DFT results

Calculations on the Ca-Mg compound Ca3Mg (P-6m2) with HSE06 hybrid DFT yield a computed E_g of 0.00 eV. With HSE06 hybrid DFT, we obtain for the Ca-Mg-Cu compound CaMg2Cu3 (P4/mmm) a computed E_g of 0.00 eV. Calculations on the francium strontium fluoride FrSr2F5 (I4/mmm) with HSE06 hybrid DFT yield a computed E_g of 7.62 eV. Calculations on Na2La4Ta2S11O (P1) with HSE06 hybrid DFT yield a computed E_g of 2.25 eV. Calculations on the tantalum molybdenum nitride Ta3MoN4 (P-6m2) with HSE06 hybrid DFT yield a computed E_g of 0.00 eV. With GW (G0W0 from HSE06), we obtain for Ca2AgO6I (R3) (uniaxial [1-100] strain of +4.5%) a computed E_g of 3.75 eV. With HSE12s, we obtain for the lithium yttrium palladium silicide LiYPdSi (F-43m) a computed E_g of 0.56 eV. Calculations on HfWS2Se2 (C2/m) (lattice parameters set to HfTiS2Se2 values) with rVV10 yield a computed E_g of 0.00 eV. Calculations on the francium potassium iodide FrKI2 (R-3m) with DD-r2SCANH yield a computed E_g of 6.15 eV. With GGA-PBEsol, we obtain for the potassium copper carbide KCuC2 (P4_2/mmc) a computed E_g of 1.75 eV. Calculations on the Nb-Ir compound NbIr3 (P6_3/mmc) (lattice parameters set to WIr3 values) with r2SCAN meta-GGA yield a computed E_g of 0.00 eV. With B3LYP, we obtain for the indium tungsten oxide In6WO12 (R-3) (biaxially strained by -3% in the (0001) plane) a computed E_g of 4.17 eV. With r2SCAN+D3(BJ), we obtain for MgHfSiO5 (Cc) a computed E_g of 5.16 eV. Calculations on YWN3 (R3c) (at 5 GPa) with rSCAN yield a computed E_g of 1.65 eV. With GGA-PBEsol, we obtain for Cs2I2S5O (Cm) a computed E_g of 0.50 eV. Calculations on Sr2TiGeO6 (Fm-3m) with OFR2 yield a computed E_g of 2.89 eV. With HSE06 hybrid DFT, we obtain for ordered Cd0.5Hg0.5S (R3m) (at 3 GPa) a computed E_g of 1.09 eV. With HSE06 hybrid DFT, we obtain for the magnesium niobium oxide Mg4NbO5 (I4/m) a computed E_g of 0.00 eV. With GGA-PBEsol, we obtain for ordered CaS0.2Te0.8 (I-4m2) a computed E_g of 2.59 eV. Calculations on Sr4SnTe5 (I4/mmm) (+0.75% uniaxial strain along [001]) with GW (G0W0 from PBE) yield a computed E_g of 1.22 eV. Calculations on La3Si2N3O4 (I-4m2) with HSE06 hybrid DFT yield a computed E_g of 2.27 eV. With HSE06 hybrid DFT, we obtain for the Pt-Au-In compound Pt5AuIn2 (I4/mmm) a computed E_g of 0.00 eV. Calculations on MgCdSi2P4 (I-4) with HISS yield a computed E_g of 2.39 eV. Calculations on the Sc-Pd-Zn compound ScPd2Zn (P4/mmm) with HSE06 hybrid DFT yield a computed E_g of 0.00 eV. With HSE06 hybrid DFT, we obtain for SrCaGe2Se4 (P2/m) (biaxially strained by -1.2% in the (001) plane) a computed E_g of 2.02 eV. Calculations on Ga2Al3N5 (R3m) with HSE06 hybrid DFT yield a computed E_g of 4.20 eV. In the lab, Ga2Al3N5 (alloy, P63mc) shows a band gap of 5.0 eV (film, 10 K, band-edge photoluminescence peak). Calculations on the iron cobalt germanide Fe3Co4Ge (P4/mmm) (at 8 GPa) with HSE06 hybrid DFT yield a computed E_g of 0.00 eV. With r2SCAN meta-GGA, we obtain for the lanthanum lutetium yttrium oxide LaLuY2O6 (Pm) (uniaxial [100] strain of +1%) a computed E_g of 4.42 eV. With r2SCAN meta-GGA, we obtain for ScAl2B2N5 (Imm2) a computed E_g of 2.10 eV. Calculations on the indium gallium aluminum arsenide In3Ga3AlAs7 (R3m) (lattice parameters set to In3Ga3AlSb7 values) with HSE06 hybrid DFT yield a computed E_g of 0.00 eV. Calculations on the actinium zinc vanadium nitride AcZn2VN4 (I-42m) (under uniaxial strain of +2% in the [001] direction, other dimensions fixed) with r2SCAN meta-GGA yield a computed E_g of 1.40 eV. With LAK, we obtain for the barium oxide Ba4O3 (P-43m) a computed E_g of 0.44 eV.